First-principles data

La6Ir2In in C2/m / r2SCAN / states at the Fermi level per eV per atom of its element (La 5d): 0.73 / states at the Fermi level per eV per atom of its element (La 4f): 0.095 / states at the Fermi level per eV per atom of its element (Ir 5d): 0.20 / states at the Fermi level per eV per atom of its element (In 5s): 0.018 / states at the Fermi level per eV per atom of its element (In 5p): 0.39
TlPr in Pm-3m / r2SCAN / plasma frequency: 3.53 eV / rms Fermi velocity: 4.77 ×10⁵ m/s / resistivity times mean free path: 27.1 ×10⁻¹⁶ Ω m²
SrInSn2 in P4/mmm / r2SCAN (remark: metallic, and in good metals electrons carry most of the heat) / bulk over shear modulus: 2.00 / longitudinal sound speed: 3.29 km/s / transverse sound speed: 1.80 km/s / mean sound speed: 2.01 km/s / Debye temperature: 194 K / minimum lattice thermal conductivity: 0.40 W/(m K)
zinc-blende BP in F-43m / GW (G₀W₀@r²SCAN) / theoretical least direct gap: 4.52 eV / quasiparticle weight at valence top: 0.80 / quasiparticle weight at conduction bottom: 0.81 [experiment: BP (F-43m): smallest direct gap 4.25 eV (film, photo- and electroreflectance)]
AsP in R-3m / r²SCAN+rVV10 / states at the Fermi level: 0.11 per eV per atom
YMgZn4 in P6/mmm / r2SCAN / bulk modulus: 73 GPa
SnZnTeO6 in P-31c / r2SCAN / theoretical least direct gap: 2.31 eV / theoretical band gap with spin-orbit coupling: 2.15 eV
Rb2Al2O9P2 in P-1 / r2SCAN / elastic constant (C24): 10.5 GPa / elastic constant (C25): -5.5 GPa / elastic constant (C26): 15.5 GPa / elastic constant (C34): -1.1 GPa / elastic constant (C35): 1.2 GPa / elastic constant (C36): -4.3 GPa
C3H14FGe2InN2O7 in P-1 / r²SCAN+rVV10 / electron mass within layers: 0.54 m_e / electron density of states mass: 0.73 m_e / effective density of conduction states at 300 K: 1.6e+19 per cm³ / distance to the next conduction band: 1.74 eV / hole mass: 20 m_e / hole mass within layers: 23 m_e
HgSnBrCl in Pm / r²SCAN+rVV10 shifted to the HSE06 gap / refractive index at long wavelengths: 2.64 / electronic permittivity: 6.95 / refractive index at 589 nm: 3.17 / birefringence at long wavelengths: 0.439 / birefringence at 589 nm: 0.989 / onset of direct absorption at 1 per μm: 2.03 eV
Tl5Ce2F12 in C2/m / r²SCAN+U / plasma frequency: 0.22 eV / rms Fermi velocity: 0.23 ×10⁵ m/s / resistivity times mean free path: 251 ×10⁻¹⁶ Ω m² / lowest plasma frequency: 0.01 eV / highest plasma frequency: 0.38 eV / resistivity times mean free path along best axis: 84.3 ×10⁻¹⁶ Ω m²
PtRh2Y in R-3m / r2SCAN / bulk modulus: 186 GPa